DFT results

Within PBE+U, Li2V3O4F4 in Pm is found to have a cell length a of 4.990 Å, a unit cell dimension b of 3.055 Å, a lattice parameter c of 9.803 Å and a β (conventional cell) of 92.10 degrees.
SiC in P3m1 was studied in Tersoff (force field), where its energy difference ΔE with respect to the P63mc phase equals 0.00 meV/atom.
In the lab, MnCO3 (R-3c) shows a bulk modulus of 107 GPa (calcite structure, powder, 300 K, high-pressure energy-dispersive XRD). Within PBE, rhodochrosite (manganese carbonate) is found to have a K$_0$ of 97 GPa.
A sheet of GeBiSbTe4 was studied in PBE (remark: doubtful), where its ionisation energy equals 5.21 eV.
Within GFN1-xTB (tight binding), TiMoS3Se in P3m1 (-1.5% uniaxial strain along [11-20], other dimensions held) (remark: doubtful: it relaxed to a cell whose proportions differ from the given one's by over 8%) is found to have an E(ε) − E(0) of 1.586 meV/atom and a σ (uniaxial, tension positive) of -1.942 GPa.
Ta2Se5 in Pmmn was studied in PBEsol (remark: without LO-TO splitting), where its top zone-centre optical mode equals 345 cm⁻¹.
Mo$_2$Pb$_3$O$_7$ in #139 was studied in PBEsol, where its computed energy band gap equals 0.00 eV.
ordered Ge$_{0.75}$Si$_{0.25}$O$_2$ in #71 (ε_[100] = -2.4%, uniaxial) was studied in PBE, where its m$_e$* equals 0.29 m_0.
Within r2SCAN, LiAlTi2O6 in Pmm2 (at 3 GPa) is found to have a hole eff. mass (directional harmonic avg.) of 2.315 m_0.
Within PBEsol, TiZrGeSi$_3$ in #5 (biaxially strained by +2% in the (001) plane, cell otherwise fixed) is found to have an average DOS within approximately ±0.2 eV of the Fermi level of 0.348 states/eV per atom.
In experiments on unstrained SnO (P4/nmm), the band gap is 0.7 eV. SnO in Pmn21 (-0.5% uniaxial strain along [001]) was studied in PBE+D3(BJ), where its computed energy band gap equals 1.27 eV.
Within LDA, NaBr$_2$F in #123 (at a pressure of 1.5 GPa) is found to have a volume of 20.8 Å^3/atom.
NbRu$_2$N$_3$ in #164 was studied in PBEsol (remark: doubtful), where its average DOS within approximately ±0.2 eV of the Fermi level equals 0.330 states/eV per atom.
Ga$_2$CdZn$_2$GeO$_8$ in #8 (ε_[010] = -0.5%, uniaxial) was studied in PET-MAD-S 1.6 (machine-learned potential), where its E(ε) − E(0) equals 0.159 meV/atom and its σ (uniaxial, tension positive) equals -0.872 GPa.
ZrVC$_2$ in #123 (using the HfZrC$_2$ cell parameters) was studied in PBE, where its average nearest-neighbor distance ⟨d$_{NN}$⟩ equals 2.339 Å and its average distance from the V site to its 6 nearest neighbors equals 2.339 Å.
MgZn5Te6 in R3 was studied in PBEsol, where its computed energy band gap equals 1.29 eV.
Within PBEsol, a free-standing 2D crystal of SnBa$_2$GeS$_4$ (remark: doubtful) is found to have an ionisation energy of 2.81 eV.
TaWSe4 in P-3m1 was studied in rev-vdW-DF2, where its E$_f$ equals -0.67 eV atom⁻¹.
Within r2SCAN+D3(BJ), trigonal Se in P3121 (+3% biaxial strain in the (0001) plane, other dimensions held) is found to have an average nearest-neighbor distance ⟨d$_{NN}$⟩ of 2.378 Å, a shortest Se nearest-neighbour distance of 2.378 Å and a longest Se–neighbour distance in the first coordination sphere of 2.378 Å.
AlCu$_7$Ag$_8$ in #156 (ε_[11-20] = -0.75%, uniaxial) was studied in EAM (force field), where its volume equals 15.1 Å^3/atom.
Within PET-OMat-S (machine-learned potential), Lu$_2$CsCAs in #99 is found to have a volume of 32.8 Å^3/atom.
V$_2$Ti$_2$ZrN$_5$ in #71 was studied in SevenNet-l3i5 (machine-learned potential), where its lowest optical phonon frequency at Γ (imaginary shown as negative) equals -119.1 cm⁻¹.
layered NiLiO$_2$ in #166 was studied in revPBE (remark: doubtful: the average over energy may be far from the value at the Fermi level itself, and can even change the other way), where its average DOS within approximately ±0.2 eV of the Fermi level equals 0.611 states/eV per atom.
Within PBE, Ni$_2$Co$_3$Si$_{10}$ in #12 (ε_[010] = +1%, uniaxial) is found to have a longest Si–neighbour distance in the first coordination sphere of 2.714 Å and an average transverse strain of -0.293 %.